We ran HSE06 on Li6TaBiO8 [Fmm2, no. 42] (-3% [010] uniaxial strain) and found that its largest Bi–ligand distance in the first coordination shell is 2.196 Å and its ⟨ε⊥⟩ is 0.742 %. We ran PET-OMat-S (machine-learned potential) on Fe6MnGe [P4/mmm, no. 123] (remark: without LO-TO splitting) and found that its highest Γ-point phonon frequency is 305 1/cm. We ran LDA+U on UO3 [P212121] and found that its atomic volume is 13.2 Å3/atom. Measurements on UO3 (Pm-3m) find a volume of 17.82 Å³/atom (diffraction). We ran rev-vdW-DF2 on GeSc4STe6 [P-3m1] and found that its atomic volume is 27.5 Å3/atom.